Computed values

Mn4Pt2C (Fd-3m, No. 227) was studied in PBE, where its net spin moment equals 1.86 Bohr magnetons per atom.

Within RPBE, FePt3 (P4/mmm, No. 123) (pressurized to 1.5 GPa) is found to have a net spin moment of 0.00 Bohr magnetons per atom. When FePt3 (disordered fcc, Fm-3m) at ambient pressure is measured, the saturation moment per atom is 1 μB (disordered by cold working, low temperature).

Within r2SCAN, YFe3 (R-3m, No. 166) is found to have a net spin moment of 1.63 Bohr magnetons per atom. As measured, it has a net moment of 1.22 μB/atom (at a low temperature).

PdNi3 (Fm-3m, No. 225) (pressurized to 12 GPa) was studied in PBE, where its net spin moment equals 0.49 Bohr magnetons per atom. Experiment gives Ni0.75Pd0.25 (alloy, Fm-3m) at ambient pressure a saturation moment per atom of 0.59 μB.

V4Ni4SnSi3 (P-43m, No. 215) (uniaxial strain ε = -2.4% along [111]) was studied in PBE, where its net spin moment equals 0.32 Bohr magnetons per atom.

Within PBEsol, Tl2VCS (P-6m2, No. 187) is found to have a net spin moment of 0.18 Bohr magnetons per atom.

Within LDA, FeF2 (P42/mnm) (+1% uniaxial strain along [110]) (remark: not the ground state) is found to have a net spin moment of 1.33 Bohr magnetons per atom. Measurements on FeF2 (amorphous) find a saturation moment per atom of 1.3 μB (film, approximate; saturated at high field, below 21 K, magnetization).

L10 NiFe (P4/mmm) (-4.5% biaxial strain in the (001) plane) was studied in r2SCAN, where its net spin moment equals 1.68 Bohr magnetons per atom. Measurements on unstrained Fe0.5Ni0.5 (alloy, Fm-3m) find a saturation moment per atom of 1.56 μB (single crystal, 300 K, disordered, volume magnetization).